Q: What does MACE-MPA-0 (machine-learned potential) give for tetragonal ZrO$_2$ (P4$_2$/nmc) ((001) in-plane biaxial strain of -1%)?
A: The volume is 11.6 Å³/atom.
Measurements on unstrained ZrO2 (P42/nmc) find a volume of 11.16 Å³/atom (diffraction).

Task: estimate the DFT (PBEsol) result for orthorhombic TaRuRhCo (Pmmm).
Answer: energy of formation -0.33 eV/atom

Q: What does MACE-MPA-0 (machine-learned potential) give for trigonal NbAlN (P31m)?
A: The lowest optical phonon at the zone centre (negative if imaginary) is 147.7 cm⁻¹.

Q: What does PET-OMat-S (machine-learned potential) give for Pb2SSe (R-3m)?
A: The shear modulus (Hill average) is 24.33 GPa, the Young's modulus (Hill average) is 62.45 GPa, the elastic constant C11 is 79.25 GPa, the elastic constant C12 is 27.02 GPa, the elastic constant C13 is 38.20 GPa and the elastic constant C33 is 66.77 GPa.